| compound | space group | case | experiment | method | volume [Å3/atom] |
|---|---|---|---|---|---|
| ordered YAlGe0.5Si0.5 | Amm2, #38 | at 4 GPa | - | PBEsol | 18.7 |
| intermetallic DyMnIn | Pnma, #62 | - | - | PBE | 23.0 |
| HfTi3Si4 | Pmmm | +0.5% biaxial strain in the (010) plane | - | PET-MAD-S 1.6 (machine-learned potential) | 15.2 |
| PbTiS3 | R3m | - | - | LDA | 20.4 |
| ordered Zr0.5Hf0.5O2 | P2_1/c, #14 | - | - | r²SCAN | 12.7 |
| intermetallic Ag7Cd | Cmmm, #65 | -1% biaxial strain in the (010) plane | - | LDA | 16.4 |
| hexagonal gallium nitride | - | - | volume 11.52 Å³/atom (diffraction) | PET-OMat-S (machine-learned potential) | 11.8 |
| Co | Fm-3m | spins ferromagnetic | Co (Fm-3m): volume 11.13 Å³/atom (diffraction) | PBEsol | 10.5 |
| intermetallic Fe6CoNi | Amm2, #38 | +1% biaxial strain in the (001) plane | - | PBEsol | 11.1 |
| manganese iron silicide Mn3Fe3Si2 | P-6m2, #187 | - | - | PBEsol | 10.8 |
| Al4Ga2As3Sb3 | Cm, #8 | - | - | PET-OMAD-S (machine-learned potential) | 25.7 |
| WAsI | Pm, #6 | -3% biaxial strain in the (001) plane | - | r2SCAN+D3(BJ) | 22.5 |
| B6Sb | R-3m | - | - | PET-MAD-S 1.6+D3(BJ) (machine-learned potential) | 10.1 |
| tantalum titanium vanadium carbide Ta2TiVC4 | C2/m, #12 | +2.4% uniaxial strain along [010] | - | PET-OMAD-S (machine-learned potential) | 10.3 |
| SnMoS4 | P3m1 | - | - | rev-vdW-DF2 | 20.4 |
| TlCsBrF2 | Imm2, #44 | - | - | PET-MAD-S 1.6 (machine-learned potential) | 27.8 |